DFT results

Co3Cu6NiPt2 in Cm
functional: r2SCAN
average volume per atom: 12.2 A^3/atom

AlLaZn in C2/m
functional: r2SCAN
average volume per atom: 23.1 A^3/atom

NO2TaZn in I4/mcm
functional: MACE-MPA-0+D3(BJ) (machine-learned potential)
average volume per atom: 11.5 A^3/atom

CuGaMnS2Se in P1
functional: PBEsol
remark: not the ground state
average volume per atom: 20.0 A^3/atom

BiO4Y in I4_1/amd
functional: PBEsol
average volume per atom: 15.4 A^3/atom

Hf2Ni2SiGe3 in Pm
functional: r2SCAN
average volume per atom: 15.4 A^3/atom

Co2Fe3Mn2 in C2/m
functional: PBEsol
average volume per atom: 10.8 A^3/atom

CaPb4Sn2SrTe8 in I4/mmm
functional: PET-MAD-S 1.6 (machine-learned potential)
average volume per atom: 34.5 A^3/atom

AsLaPd in Cmcm
functional: optPBE-vdW
average volume per atom: 22.9 A^3/atom

ZnVO3 in Cmcm
functional: TM
average volume per atom: 14.2 A^3/atom

IrNi in I4_1/amd
functional: PBEsol
average volume per atom: 12.3 A^3/atom

KS2Tm in R-3m
functional: PET-OMat-S (machine-learned potential)
average volume per atom: 25.5 A^3/atom
experiment: volume = 24.92 Å³/atom (293 K, diffraction)

Al2MgSe4 in I-42m
functional: LDA
average volume per atom: 23.9 A^3/atom

CoNb3 in Pm-3n
functional: r2SCAN
average volume per atom: 16.1 A^3/atom

STi3 in Cmcm
functional: PET-MAD-S 1.6 (machine-learned potential)
average volume per atom: 15.1 A^3/atom

Bi2CdK4 in R-3m
functional: PBEsol
average volume per atom: 45.8 A^3/atom